When MgSrTe<sub>2</sub> (R-3m, no. 166) is calculated with HSE06 hybrid DFT, the calculated electronic band gap is 2.46 eV.
When Pd<sub>2</sub>Rb<sub>4</sub>AsP<sub>3</sub> (Pm, no. 6) is calculated with DFT (PBEsol), the enthalpy of formation is -0.51 eV per atom.
When Co<sub>3</sub>Mn (Pm-3m, no. 221) is calculated with WC, the DOS within ~0.2 eV of E<sub>F</sub> is 1.758 states/eV per atom, the mean Fermi velocity ⟨v<sub>F</sub>⟩ is 2.273 10⁵ m/s, the degree of spin polarisation around E<sub>F</sub> is -7.45 % and the maximum local spin moment is 2.489 Bohr magnetons. Measurements on Co0.75Mn0.25 (alloy, Fm-3m) find an ordered moment of 0.6 μB (for Co, average moment).
When GaAcCaO<sub>4</sub> (I4mm, no. 107) is calculated with TASK, the average electron effective mass is 0.58 m₀.
When AlInSb<sub>2</sub> (P3m1, no. 156) is calculated with r2SCAN meta-GGA, the maximum phonon frequency at Γ (simulation cell) is 308.0 cm-1.
We ran DFT (PBEsol) on Hg₄SSeTe₂ (P3m1) and found that its enthalpy of formation is -0.14 eV per atom.
We ran LAK on tantalum trialuminide (Pm-3m, no. 221) and found that its DOS within ~0.2 eV of E<sub>F</sub> is 0.493 states/eV per atom and its mean Fermi velocity ⟨v<sub>F</sub>⟩ is 6.473 10⁵ m/s.
When PbSi<sub>4</sub>C<sub>2</sub>Ge<sub>3</sub> (Imm2, no. 44) is calculated with r2SCAN meta-GGA, the lowest zone-centre optic mode frequency (negative when imaginary) is 52.69 cm-1.
When Ti4O2PSe (P-6m2) (on the lattice of Ti4C2PSe) is calculated with r2SCAN meta-GGA, the DOS within ~0.2 eV of E<sub>F</sub> is 0.692 states/eV per atom.
When Zn<sub>3</sub>Se<sub>2</sub>Te (I-4m2, no. 119) is calculated with Stillinger-Weber (force field), the lowest zone-centre optic mode frequency (negative when imaginary) is 85.89 cm-1.
We ran PET-MAD-S 1.6 (machine-learned potential) on Ir<sub>3</sub>Rh<sub>3</sub>V<sub>2</sub> (P-6m2, no. 187) (remark: without LO-TO splitting) and found that its highest optical phonon frequency at Γ is 254 cm-1.
We ran rev-vdW-DF2 on Ru<sub>2</sub>Nb<sub>3</sub>Ta (Amm2, no. 38) (remark: doubtful: it includes the strain energy of another functional's geometry) and found that its enthalpy of formation is -0.21 eV per atom.
When V5Mo3 (Pmm2) is calculated with PET-OMat-S (machine-learned potential), the volume is 14.3 A^3/atom.
We ran r2SCAN meta-GGA on InSc<sub>2</sub>N<sub>3</sub> (Pmmm, no. 47) and found that its calculated direct gap E<sub>g</sub>,dir is 1.153 eV.
We ran HSE06 hybrid DFT on GeSn<sub>4</sub>C (Cm, no. 8) (under an applied pressure of 4.5 GPa) and found that its volume is 24.0 A^3/atom.
When C15 V<sub>2</sub>Ta (Fd-3m, no. 227) is calculated with HSE06 hybrid DFT (remark: without LO-TO splitting), the highest optical phonon frequency at Γ is 320 cm-1.